Calculations on the (100) surface plane of VNbO4 (vanadium niobium oxide) (I-4m2, tetragonal) (7.7 Å thick) with DFT-PBE yield a magnetic moment per atom of 0.3 μB/atom.
When Mn3AlC (Pm-3m) is measured, the saturation moment per atom is 0.726 μB (powder, 77 K, Faraday balance). Calculations on Mn3AlC (manganese aluminum carbide) (Pm-3m, cubic) with optB88-vdW yield a magnetic moment per atom of 1.2 μB/atom.
Calculations on the (10-10) surface plane of CoAl (cobalt monoaluminide) (R-3m, rhombohedral) (5.5 Å thick) with DFT-PBE yield a magnetic moment per atom of 0.5 μB/atom.
With DFT-r2SCAN, we obtain for the (110) surface plane of CoNiSi2 (cobalt nickel silicide) (Pmm2, orthorhombic) (6.5 Å thick) a magnetic moment per atom of 0.1 μB/atom.